r²SCAN+rVV10 shifted to the HSE06 gap run on KPuS2 [R-3m, rhombohedral] finished: refractive index at 589 nm (across c) = 2.62, refractive index at 589 nm (along c) = 2.14
r²SCAN shifted to the HSE06 gap run on OSeSrZn [P212121, orthorhombic] finished: refractive index at 589 nm (along a) = 2.19, refractive index at 589 nm (along b) = 2.33, refractive index at 589 nm (along c) = 2.20
r²SCAN shifted to the HSE06 gap + spin-orbit coupling run on Al2BiGaO6 [C2/c, monoclinic] finished: refractive index at 589 nm (at 10° from a) = 1.99, refractive index at 589 nm (along b) = 2.05, refractive index at 589 nm (at 16° from c) = 2.09
r²SCAN+rVV10 shifted to the HSE06 gap run on H4N4 [Pmna, orthorhombic] finished: refractive index at 589 nm (along a) = 1.93, refractive index at 589 nm (along b) = 1.54, refractive index at 589 nm (along c) = 1.89 [experiment: refractive index = 1.511 (powder, at 589 nm, least principal value, grain immersion in white light)]
r²SCAN+U+rVV10 shifted to the HSE06 gap run on FFeO [Pmmn, orthorhombic] finished: refractive index at 589 nm (along a) = 2.01, refractive index at 589 nm (along b) = 2.33, refractive index at 589 nm (along c) = 1.88
r²SCAN shifted to the HSE06 gap run on iridarsenite (As2Ir) [P21/c, monoclinic] finished: refractive index at 589 nm (at 18° from c) = 4.78, refractive index at 589 nm (along b) = 5.24, refractive index at 589 nm (at 41° from a) = 5.05
r²SCAN shifted to the HSE06 gap run on O6Sr2TaTl [P21/c, monoclinic] finished: refractive index at 589 nm (at 48° from c) = 2.14, refractive index at 589 nm (at 13° from a) = 2.15, refractive index at 589 nm (along b) = 2.15
r²SCAN shifted to the HSE06 gap run on AgCl6Li2Pu [R3, rhombohedral] finished: refractive index at 589 nm (across c) = 1.77, refractive index at 589 nm (along c) = 1.76
r²SCAN shifted to the HSE06 gap run on As6Ca5Si2 [Pbam, orthorhombic] finished: refractive index at 589 nm (along a) = 3.47, refractive index at 589 nm (along b) = 3.58, refractive index at 589 nm (along c) = 3.57
r²SCAN+rVV10 shifted to the HSE06 gap run on C7H14N4OS [P-1, triclinic] finished: refractive index at 589 nm (at 36° from b) = 1.57, refractive index at 589 nm (at 32° from c) = 1.76, refractive index at 589 nm (at 56° from a) = 2.30
r²SCAN shifted to the HSE06 gap run on Al2CoCr3S8 [R3m, rhombohedral] finished: refractive index at 589 nm (across c) = 3.23, refractive index at 589 nm (along c) = 3.15
r²SCAN shifted to the HSE06 gap run on BaILaO6 [P312, trigonal] finished: refractive index at 589 nm (across c) = 1.85, refractive index at 589 nm (along c) = 1.76
r²SCAN+U shifted to the HSE06 gap run on Cl4CrLi2 [C2/m, monoclinic] finished: refractive index at 589 nm (at 33° from a) = 1.72, refractive index at 589 nm (along b) = 1.76, refractive index at 589 nm (at 36° from c) = 1.77
r²SCAN+rVV10 shifted to the HSE06 gap run on C2H6Cd [P21/c, monoclinic] finished: refractive index at 589 nm (at 28° from a) = 1.73, refractive index at 589 nm (at 56° from c) = 1.89, refractive index at 589 nm (along b) = 1.90
r²SCAN shifted to the HSE06 gap run on K3Er2TmO6 [C2/m] finished: refractive index at 589 nm (perpendicular to the ab plane) = 1.78, refractive index at 589 nm (along a) = 1.85, refractive index at 589 nm (along b) = 1.85
r²SCAN shifted to the HSE06 gap run on FrO4PtRb2 [Immm, orthorhombic] finished: refractive index at 589 nm (along a) = 1.89, refractive index at 589 nm (along b) = 2.73, refractive index at 589 nm (along c) = 2.50
r²SCAN+U shifted to the HSE06 gap run on F7MnNa3 [Cm, monoclinic] finished: refractive index at 589 nm (at 15° from a) = 1.49, refractive index at 589 nm (at 12° from c) = 1.52, refractive index at 589 nm (along b) = 1.53
r²SCAN+rVV10 shifted to the HSE06 gap run on GeNOTl [Pca21, orthorhombic] finished: refractive index at 589 nm (along a) = 2.42, refractive index at 589 nm (along b) = 2.46, refractive index at 589 nm (along c) = 2.49
r²SCAN+rVV10 shifted to the HSE06 gap run on AgS2Tl3 [C2/m, monoclinic] finished: refractive index at 589 nm (at 23° from a) = 3.70, refractive index at 589 nm (along b) = 3.78, refractive index at 589 nm (at 56° from c) = 4.40
r²SCAN+rVV10 shifted to the HSE06 gap run on C17H9F4N [P-1, triclinic] finished: refractive index at 589 nm (at 10° from b) = 1.57, refractive index at 589 nm (at 14° from a) = 1.95, refractive index at 589 nm (nearly perpendicular to the ab plane) = 2.21
r²SCAN shifted to the HSE06 gap run on K3LaO6Sb2 [P-3m1, trigonal] finished: refractive index at 589 nm (across c) = 1.93, refractive index at 589 nm (along c) = 1.84
r²SCAN+rVV10 shifted to the HSE06 gap run on Ba3PtSe2 [Immm, orthorhombic] finished: refractive index at 589 nm (along a) = 2.81, refractive index at 589 nm (along b) = 2.90, refractive index at 589 nm (along c) = 2.86
r²SCAN shifted to the HSE06 gap run on Li2NaNp3Se6 [C2/m, monoclinic] finished: refractive index at 589 nm (at 34° from c) = 2.57, refractive index at 589 nm (along b) = 3.16, refractive index at 589 nm (at 45° from a) = 3.42
r²SCAN+rVV10 shifted to the HSE06 gap run on Ca3Ga2Sb4 [C2/c] finished: refractive index at 589 nm (at 38° from c) = 4.01, refractive index at 589 nm (at 35° from a) = 4.73, refractive index at 589 nm (along b) = 5.13
r²SCAN shifted to the HSE06 gap run on Al13S21Tl3 [Cm, monoclinic] finished: refractive index at 589 nm (at 10° from a) = 2.25, refractive index at 589 nm (along b) = 2.26, refractive index at 589 nm (at 24° from c) = 2.27
r²SCAN shifted to the HSE06 gap run on BiScO3 [C2/c] finished: refractive index at 589 nm (along b) = 2.30, refractive index at 589 nm (at 33° from c) = 2.34, refractive index at 589 nm (at 52° from a) = 2.37
r²SCAN+U shifted to the HSE06 gap run on Ce2Cl4S [C2/c, monoclinic] finished: refractive index at 589 nm (along b) = 1.94, refractive index at 589 nm (along a) = 1.97, refractive index at 589 nm (perpendicular to the ab plane) = 2.00
r²SCAN shifted to the HSE06 gap run on BaFe2S3 [Pm] finished: refractive index at 589 nm (at 35° from c) = 2.76, refractive index at 589 nm (at 51° from a) = 3.70, refractive index at 589 nm (along b) = 3.83
r²SCAN shifted to the HSE06 gap run on AlCu2O4Sc [P-3m1, trigonal] finished: refractive index at 589 nm (across c) = 2.35, refractive index at 589 nm (along c) = 2.11
r²SCAN+rVV10 shifted to the HSE06 gap run on Sr3PdAs2 [Pnma] finished: refractive index at 589 nm (along a) = 3.54, refractive index at 589 nm (along b) = 3.48, refractive index at 589 nm (along c) = 3.77
r²SCAN+U shifted to the HSE06 gap run on F2O4V3 [P21, monoclinic] finished: refractive index at 589 nm (at 22° from c) = 2.54, refractive index at 589 nm (along b) = 2.86, refractive index at 589 nm (at 25° from a) = 3.23
r²SCAN+rVV10 shifted to the HSE06 gap run on Ag2ZrCl6 [R-3] finished: refractive index at 589 nm (across c) = 2.07, refractive index at 589 nm (along c) = 2.05